According to GGA-PBE, In₂AlGaMg₂O₈ (space group Pm) has a density of 5.059 g/cm³, a mean distance to the nearest neighbour of 1.976 Å, a lattice constant a of 5.806 Å, a lattice constant b of 3.348 Å, a lattice constant c of 8.711 Å and a β of the conventional cell of 102.9 °.

At the HSE06@PBE level, the (11-20) face of CuPt-ordered Ga₀.₅Al₀.₅As (space group R3m) (12.2 Å film) shows an ionization potential of 5.5 eV.

At the rev-vdW-DF2 level, substitutional barium on the calcium site in CaPtSi₃ (space group I4mm) (1 in 5) shows a density of states within about 0.4 eV of the Fermi level of 0.299 states/eV per atom.

At the HSE level, the (11-20) face of ordered PbSe₀.₅Te₀.₅ (space group R-3m) (4.5 Å film) shows a calculated band gap of 1.9 eV. In the lab, bulk PbSe0.5Te0.5 (alloy, Fm-3m) shows a band gap of 0.3 eV (300 K, optical gap).

At the r²SCAN level, Pb2HfTiO6 (space group P4mm) shows a calculated band gap of 2.9 eV.

According to r2SCAN+D3(BJ), a two-dimensional (2D) nanosheet of Sb₃GaSe₄Te₂ (space group Cm) (2 layers) (remark: doubtful) has an electron affinity of 4.6 eV.

At the GGA-PBEsol level, substitutional carbon on the nitrogen site in TiMoN (space group C2/c) (1 in 10) shows a substitution energy of 1.7 eV.

At the PBE+D3 level, substitutional silver on the silicon site in silica (space group I4₁/amd) (1 in 10) shows a net spin moment of the cell of 1 μB and a largest spin moment on one atom of 0.367 μB.

According to GGA-PBE, Ca substituting for Y (site 2 of 2) in LaY2ScO6 (space group R3) (1 in 6) has a net spin moment of the cell of 1 μB and a largest spin moment on one atom of 0.170 μB.

At the PET-OMat-S (machine-learned potential) level, a neutral vacant nitrogen site (site 3 of 3) in ordered Sc₀.₈In₀.₂N (space group R-3m) (30-atom cell, from the pure elements) shows a defect formation energy of 3.7 eV.

At the GGA-PBE level, neutral oxygen at an interstitial site in t-selenium (27-atom cell, from the pure elements) shows a defect formation energy of -0.3 eV.

At the GGA-PBEsol level, CoLiO4 (space group Cmmm) shows a volume of 9 Å³ per atom.

According to PET-OMAD-S (machine-learned potential), Ta₃CN₂ (space group Amm2) has a volume of 11 Å³ per atom.

At the r2SCAN+D3(BJ) level, a two-dimensional (2D) nanosheet of Nb₂SeS₃Br₄ (space group Cm) (1 layer) shows a mean electron mass of 0.88 electron masses.

According to SevenNet-0 (machine-learned potential), RuFe₂Ni (space group P4/mmm) has a volume of 12 Å³ per atom.

At the PBE+D3(BJ) level, Sc₃NSe₃ (space group P-62m) shows a lattice constant a of 6.656 Å and a lattice constant c of 3.559 Å.

At the PET-OMat-S (machine-learned potential) level, a neutral In vacancy (site 6 of 6) in In6PAs5 (space group P1) (24-atom cell, from the pure elements) shows a defect formation energy of 3.3 eV.

According to r²SCAN, the (110) surface of β-Y2Si2O7 (space group C2/m) (10.8 Å film) has an ionization potential of 6.5 eV.

At the PBEsol+D3(BJ) level, the (0001) face of β-silicon nitride (4.4 Å film) shows an ionization potential of 5.9 eV.

At the LDA level, the (100) face of orthorhombic platinum silicide (space group Pnma) (16.8 Å film) shows a work function of 5.2 eV. In experiments on PtSi (Pnma), the work function is 5.4 eV (approximate mid-value of reported values).

At the rev-vdW-DF2 level, a sheet of BiMoN3 (space group P4mm) (1 layer) shows a cleavage energy of 2.0 J/m².

According to GGA-PBE, Zr₂As₃PS₁₂ (space group Pm) has a mean electron mass of 0.84 electron masses.

At the LDA level, a neutral vacant nitrogen site (next to 3 Ga and 1 In) in ordered In₀.₅Ga₀.₅N (space group R3m) (28-atom cell, from the pure elements) (remark: doubtful: it includes the strain energy of another functional's geometry) shows a defect formation energy of 3.0 eV.

At the MACE-MPA-0 (machine-learned potential) level, a neutral vacant oxygen site (next to 1 Cd, 1 Mg and 2 Zn) in Mg₂CdZnO₄ (space group Pm) (32-atom cell, from the pure elements) shows a defect formation energy of 3.9 eV.

At the SevenNet-l3i5 (machine-learned potential) level, Be₂LaScO₅ (space group Cc) shows an energy of formation of -3.1 eV per atom.

According to GGA-PBE, the (100) face of matlockite-type SrFCl (space group P4/nmm) (4.2 Å film) has an ionization potential of 7.7 eV.

At the GGA-PBEsol level, a neutral germanium antisite on the palladium site (site 1 of 2) in PdNiGe (space group Pmn2₁) (24-atom cell) shows a density of states within about 0.4 eV of the Fermi level of 0.434 states/eV per atom.

According to r²SCAN, Zr₃CN (space group R3c) has a lattice constant a of 5.700 Å and a lattice constant c of 15.97 Å.

According to MACE-MPA-0 (machine-learned potential), ZrGe₃O₈ (space group P2/m) has an energy of formation of -2.2 eV per atom.

According to LDA, the (100) face of CaZrAl₂Pb₂ (space group I4mm) (4.3 Å film) has a work function of 4.0 eV.

At the SevenNet-0 (machine-learned potential) level, substitutional fluorine on the oxygen site in rock-salt zinc oxide (space group Fm-3m) (1 in 16) shows a substitution energy of 0.3 eV.

According to MACE-MPA-0+D3(BJ) (machine-learned potential), a neutral Hf-on-Ti antisite (site 1 of 2) in HfTi2ZrS8 (space group P2/m) (24-atom cell, from the pure elements) has a defect formation energy of -0.9 eV.